MnPSe3 in R-3 by rSCAN -> largest spin moment on one atom 4.238 μB; vs experimental value: ordered moment = 3.6 μB (for Mn, 1.5 K, neutron powder diffraction)
Eu4ZrZn15 in R-3m by PBE+U -> largest spin moment on one atom 6.760 μB
magnesium iron fluoride (Mg₃FeF₈) in Cmmm by DFT-HSE06 -> largest spin moment on one atom 3.741 μB
cadmium cobalt tantalum oxide (CdCoTa₂O₇) in Ima2 by PBE+U -> largest spin moment on one atom 2.750 μB
lithium iron fluoride (Li₄FeF₇) in F4̄3m by DFT-r2SCAN -> largest spin moment on one atom 4.320 μB
BaNi₂Si₂O₈ in P3̄m1 by DFT-r2SCAN -> largest spin moment on one atom 2.020 μB
RbKFeF5 in C2/m by PBE+U -> largest spin moment on one atom 4.400 μB
europium iron cobalt germanide (EuFe₄Co₅Ge₄) in I4/mcm by PBE+U -> largest spin moment on one atom 6.720 μB
chromium gallium oxide (CrGaO₃) in R32, +2.25% biaxial strain in the (0001) plane by PBE+U -> largest spin moment on one atom 2.723 μB
MnBi₂Se₂Te₂ in R3m by r²SCAN+rVV10 -> largest spin moment on one atom 4.370 μB
Mn-Ni compound MnNi in Amm2 by DFT-PBEsol -> largest spin moment on one atom 1.938 μB
calcium nickel chloride (CaNiCl₅) in C2/c by DFT-PBEsol -> largest spin moment on one atom 0.134 μB